r2SCAN+rVV10 shifted to the HSE06 gap gives La3AuS6 in P-1 a computed optical absorption onset relative to Eg of 0.22 eV, a direct absorption onset at α = 10 μm⁻¹ of 2.29 eV, an optical absorption coefficient for vertical transitions at a wavelength of 589 nm of 5.5 per μm and a η_max of an ideal 0.5 μm thick solar cell (direct transitions only) of 21.6 %.

r2SCAN predicts that Mg4In4Ga in I4/mmm has a Vzz at the Mg nucleus of -0.09 ×10²¹ V/m², a ηQ(Mg) of 0.08, a magnitude of CQ(Mg) of 0.419 MHz, a max. NQR freq. (Mg) of 0.125 MHz, a Vzz at the In nucleus of 4.26 ×10²¹ V/m² and a ηQ(In) of 0.10.

r2SCAN predicts that Hf2Zr4In3C3 in C2/c has a plasma energy ħω_p of 3.72 eV, an rms Fermi velocity ⟨v_F²⟩^(1/2) of 6.20 ×10⁵ m/s, a figure of merit ρ0λ of 22.9 ×10⁻¹⁶ Ω m², a minimum plasma energy ħω_p of 1.76 eV, a largest principal value of ωp of 4.38 eV and a figure of merit ρλ along the optimal transport axis of 16.9 ×10⁻¹⁶ Ω m².

r2SCAN predicts that Y2Cu16Zn in R3m has an Y 4d orbital occupancy per atom of 2.2, a mean energy of the filled yttrium 4d states measured from the Fermi level of -2.83 eV, a Cu 3d orbital occupancy per atom of 9.8, a mean energy of the filled copper 3d states measured from the Fermi level of -3.18 eV, a Zn 3d orbital occupancy per atom of 10 and a mean energy of the filled zinc 3d states measured from the Fermi level of -7.66 eV.

r2SCAN predicts that the 99Ru Mössbauer parameters of AcGaRuO6 in P-31c has a δIS (Ru, rel. to Ru metal) of 0.32 mm/s, a Ru quadrupole interaction eQV_zz of -0.98 mm/s, a Vzz at the Ru nucleus of -12.7 ×10²¹ V/m² and a ηQ(Ru) of 0.14.

r2SCAN gives Nb6MoPt in I4/mmm a mean Bader effective charge QB of Nb of 0.37 e, a mean Bader effective charge QB of Mo of -0.45 e and a mean Bader effective charge QB of Pt of -1.76 e.

HSE06 gives C4H5NO2S2 in P2_12_12_1 a computed direct gap Eg^dir of 4.01 eV and a computed band gap with SOC of 3.97 eV.

r2SCAN+U predicts that Sr2CuF6 in I4/mmm has an average volume per atom of 13 Å³ per atom. When Sr2CuF6 (Cmce) is measured, the volume is 14.88 Å³/atom (diffraction).

HSE06 gives CeScBr6 in P-31m a computed direct gap Eg^dir of 3.49 eV.

r2SCAN predicts that Cu3SnS4 in P-43m has a volume-normalized absorption cross section of a small nanosphere in water (400–700 nm) of 8.3 μm²/μm³ and a volume-normalized absorption cross section of a small nanosphere in water (700–1350 nm) of 16 μm²/μm³.

r2SCAN gives Ag4Au in C2/m an average volume per atom of 17 Å³ per atom.

r2SCAN gives Ag5AuSn2 in Pbam an interband imaginary permittivity ε″ at 3 eV of 8.3 and an interband imaginary permittivity ε″ at 5 eV of 4.5.

r2SCAN+rVV10 predicts that NaCa2AcS4 in P2/m has a conduction-band effective mass along the [101] axis of 0.34 m0, a conduction-band effective mass along b of 0.36 m0 and a conduction-band effective mass along the [10−1] axis of 3.3 m0.

r2SCAN predicts that Li2Pr2Ge3 in Cmcm has a shortest Ge–Ge distance of 2.49 Å, a minimum Li–Ge interatomic distance of 2.60 Å, a minimum Li–Pr interatomic distance of 3.13 Å and a minimum Pr–Ge interatomic distance of 3.15 Å.

r2SCAN gives Ca3Ag4Si4 in Immm a product of resistivity and electron mean free path along the least favourable axis of 18.6 ×10⁻¹⁶ Ω m².

r2SCAN predicts that YMg2ZnSn2 in Pmc21 has a real dielectric function ε1(633 nm) of 6.1 and an ε″(633 nm) of 27.

HSE06 gives ScGaAl2O6 in C2/c a computed direct gap Eg^dir of 5.79 eV and a computed band gap with SOC of 5.64 eV.

r2SCAN predicts that La2Pt3AuSb4 in P-4m2 has a position of the reflectivity dip of 700 nm and a reflectance at the dip of 49 %.

r2SCAN predicts that Ba3CdTe2O9 in P-3m1 has a R at λ = 450 nm of 10 %, a R at λ = 550 nm of 9 %, a R at λ = 633 nm of 12 % and a R at λ = 650 nm of 16 %.

r2SCAN+rVV10 predicts that Ba5Au2O2 in C2/m has a plasma energy ħω_p of 1.92 eV, an rms Fermi velocity ⟨v_F²⟩^(1/2) of 3.08 ×10⁵ m/s, a figure of merit ρ0λ of 43.1 ×10⁻¹⁶ Ω m², a minimum plasma energy ħω_p of 1.84 eV, a largest principal value of ωp of 2.04 eV and a figure of merit ρλ along the optimal transport axis of 39.7 ×10⁻¹⁶ Ω m².

r2SCAN+rVV10 shifted to the HSE06 gap predicts that CaHI in P4/nmm has an ordinary refractive index at 589 nm of 2.12 and a n (E ∥ c, λ = 589 nm) of 2.11.

r2SCAN+U+rVV10 gives CuMnBr5 in C2/c a magnitude of CQ(Mn) of 11.3 MHz and a max. NQR freq. (Mn) of 3.08 MHz.

r2SCAN+U gives LaMnO4 in P2_1/c a computed band gap Eg of 1.6 eV.

r2SCAN gives MgPd5Au2 in Pbam an average imaginary part of the interband relative permittivity (800–2500 nm) of 44.